Q: What does MACE-MPA-0 (machine-learned potential) give for CN₃V₂Zr₂ (Cmmm)?
A: The bulk elastic modulus is 255 GPa.

Q: What does HLE17 give for CoCu₈Ni₂Ru (I4/mmm)?
A: The net magnetization is 0.27 μB per atom.

Q: What does SevenNet-l3i5 (machine-learned potential) give for InNi₂Pd (I4̄m2)?
A: The bulk elastic modulus is 139 GPa.

Task: estimate the SCAN+rVV10 result for an ultrathin sheet of ordered SnSe₀.₇₅Te₀.₂₅.
Answer: ionization energy 4.50 eV

Task: estimate the rSCAN result for double perovskite Ba₂LuO₆Ru (P1̄ symmetry prior to optimization) (remark: not the ground state).
Answer: maximum atom-resolved spin moment 2.025 μ_B
Experiment gives it an ordered moment of 2.06 μB (powder, for Ru, neutron diffraction).

Q: What does r2SCAN+D3(BJ) give for o-silicon phosphide?
A: The E_form is -0.17 eV/atom.
In the lab, it shows a formation enthalpy of -62 kJ/mol (298 K, relative to white phosphorus).

Task: estimate the MVS result for cadmium titanate (Pnma).
Answer: strong optical absorption onset E_onset at 10 μm⁻¹ 3.034 eV, reflectance R at λ = 589 nm 20.53 %, refractive index at a wavelength of 589 nm 2.657, absorption index k at 589 nm 0.000, refractive index at a wavelength of 193 nm 1.855 and absorption index k at 193 nm 1.129

Task: estimate the DFT-HSE06 result for AuRh7 (Fm-3m).
Answer: lowest zone-center optical phonon frequency (negative if imaginary) 103.1 cm-1

Task: estimate the evGW0@PBEsol result for MoO₈WZr (Cm) (-0.75% uniaxial deformation along [010]).
Answer: calculated band gap Eg 4.98 eV

Q: What does AM05 give for Ni3C (P6322) (remark: doubtful: it includes the strain energy of another functional's geometry)?
A: The energy difference ΔE with respect to the R3̄c phase is 2.62 meV/atom.

Q: What does DFT-HSE06 give for AlFeH₆Na (P312) ((0001) in-plane biaxial strain of +1.5%)?
A: The ε⊥ (normal to the (0001) plane) is -0.887 %.

Q: What does rev-vdW-DF2 give for B₃Ga₂N₆Sc (P6̄2m) (at the lattice parameters of Ga₂AlB₃N₆)?
A: The calculated band gap Eg is 0.58 eV.

Q: What does DFT-PBEsol give for CuNiTiW (Pm)?
A: The E_form is -0.05 eV/atom.

Q: What does SevenNet-0 (machine-learned potential) give for Al₂B₂Os (P4/mbm)?
A: The stiffness matrix element C44 is 56.66 GPa, the Hill-averaged Poisson ratio is 0.354, the polycrystalline longitudinal sound velocity is 6.478 km/s, the polycrystalline shear wave velocity is 3.081 km/s and the elastic Debye temperature θD is 472.5 K.

Q: What does DFT-HSE06 give for ordered Rb₁.₅K₀.₅CaPb (Pm) ((100) in-plane biaxial strain of +1.5%)?
A: The calculated band gap Eg is 0.00 eV.

Task: estimate the DFT-HSE06 result for BaCa2GaO4F (I4/mcm).
Answer: calculated band gap Eg 5.90 eV